We ran optPBE-vdW on tetragonal LiBa4CuC2O10 (No. 121) (+1.5% [100] uniaxial strain) and found that its computed minimum direct band gap is 1.629 eV.
We ran GGA-PBEsol on monoclinic Ca4MgCdPd4 (No. 12) and found that its V/N is 22.0 A^3/atom.
When argyrodite Li6PO5Br is calculated with r²SCAN (remark: without LO-TO splitting), the highest-frequency Γ mode without LO–TO splitting is 1032 cm-1.
We ran MS1 on Sr2OS (R-3m) and found that its computed band-gap energy is 3.03 eV.
We ran optB88-vdW on monoclinic SnSeS4 (No. 10) (pressurized to 4 GPa) and found that its computed minimum direct band gap is 1.199 eV.
We ran PBEsol+D3(BJ) on tetragonal ordered BeSe0.4Te0.6 (No. 119) and found that its V/N is 19.3 A^3/atom.
We ran HISS on monoclinic V5Ni (No. 10) (+0.5% biaxial strain parallel to (001)) and found that its computed band-gap energy is 0.00 eV.
We ran r²SCAN on rhombohedral KNa2Ag3SbP (No. 160) and found that its electron band mass is 0.26 mₑ.
When triclinic HgGaI4 (No. 2) is calculated with vdW-DF3-opt1, the computed minimum direct band gap is 1.815 eV.
When orthorhombic CuAu5 (No. 65) is calculated with r²SCAN (remark: without LO-TO splitting), the highest-frequency Γ mode without LO–TO splitting is 148 cm-1.
When tetragonal ScNi2Si2 (No. 139) is calculated with HISS, the N(E) within ~0.2 eV of E_F is 0.402 states/eV per atom.
When tetragonal Au5InSb (No. 123) is calculated with GGA-PBEsol, the ρ(300 K) is 18.4 uOhm cm.
In the lab, TaC (Fm-3m) shows a plasma energy of 7.9 eV (fit to optical phase data). We ran r²SCAN on rock salt TaC (No. 225) and found that its N(E) within ~0.2 eV of E_F is 0.301 states/eV per atom, its mean Fermi speed is 9.940 10⁵ m/s, its Drude plasma energy ħω_p averaged over directions is 8.472 eV and its ⟨ρλ⟩ (orientational average) is 6.931 10⁻¹⁶ Ω m².
We ran r²SCAN on rhombohedral Li8SF6 (No. 148) and found that its electron band mass is 0.67 mₑ.
We ran PET-OMat-S (machine-learned potential) on Nb2NiRh3Al6 (I4mm) and found that its formation energy per atom is -0.74 eV per atom.
We ran HSE on Hf2CSn MAX phase (No. 194) (under +4.5% shear between [1-100] and [0001]) and found that its N(E) within ~0.2 eV of E_F is 0.291 states/eV per atom, its E_strained − E_unstrained is 11.57 meV per atom and its shearing stress is 4.675 GPa.